{"compound": "zinc-blende GaP", "system": "-3% biaxial strain in the (001) plane, other dimensions held", "expt.": "unstrained GaP (F-43m): smallest direct gap = 2.77 eV (E0 transition)", "method": "GW (G0W0@PBE)", "calculated minimum direct band gap [eV]": 2.808}
{"compound": "Ba3SSe2", "space_group": "P-6m2, hexagonal", "method": "r2SCAN+D4", "calculated minimum direct band gap [eV]": 2.582}
{"compound": "cubic SrTiO3", "space_group": "Pm-3m, cubic", "expt.": "smallest direct gap = 3.75 eV (perovskite, ellipsometry)", "method": "RPBE", "calculated minimum direct band gap [eV]": 2.241}
{"compound": "Pb2SeS", "space_group": "P-4m2, tetragonal", "expt.": "PbS0.5Se0.5 (alloy, Fm-3m): band gap = 0.33 eV (300 K)", "method": "DFT-HSE06", "calculated minimum direct band gap [eV]": 1.267}
{"compound": "orthorhombic perovskite RbNbO3", "method": "WC", "calculated minimum direct band gap [eV]": 2.961}
{"compound": "GeBiSbTe4", "system": "sheet, +3% biaxial strain in its plane", "method": "DFT-PBE", "calculated minimum direct band gap [eV]": 0.455}
{"compound": "K2Sn2PSb", "space_group": "P3m1, trigonal", "method": "DFT-PBE", "calculated minimum direct band gap [eV]": 0.235}
{"compound": "Na8SeS3", "space_group": "Pm-3m, cubic", "method": "AM05", "calculated minimum direct band gap [eV]": 2.425}